{"compound": "hexagonal boron nitride", "system": "(0001) biaxial strain, ε∥ = +2.4%, ε⊥ = 0", "method": "MN15", "calculated lowest direct band-gap energy E_dir [eV]": 7.368, "experimental value": "BN (hexagonal layered, P63/mmc): smallest direct gap 6.36 eV (film, 300 K, photocurrent excitation spectroscopy)"}
{"compound": "trigonal Lu2O3 (lutetium oxide)", "space_group": "P-3m1, No. 164", "system": "at 8 GPa", "method": "r2SCAN", "remark": "without LO-TO splitting", "ω_max(Γ) [cm⁻¹]": 566, "experimental value": "Lu2O3 (Ia-3) at ambient pressure: highest zone-centre phonon 612 cm⁻¹ (Raman)"}
{"compound": "orthorhombic GaMoNbSc", "space_group": "Cmm2, No. 35", "method": "r2SCAN", "D(E) averaged from about 0.4 eV below to about 0.4 eV above EF [states/eV per atom]": 0.657, "highest Γ-point phonon frequency of the simulation cell [cm⁻¹]": 270.9}
{"compound": "AuInSn2", "space_group": "P4/mmm", "method": "PET-OMat-S (machine-learned potential)", "shear modulus (VRH average) [GPa]": 12.38, "E_Hill [GPa]": 34.48, "stiffness matrix element C11 [GPa]": 65.75, "stiffness matrix element C12 [GPa]": 46.64, "stiffness matrix element C13 [GPa]": 47.22, "stiffness matrix element C33 [GPa]": 71.57}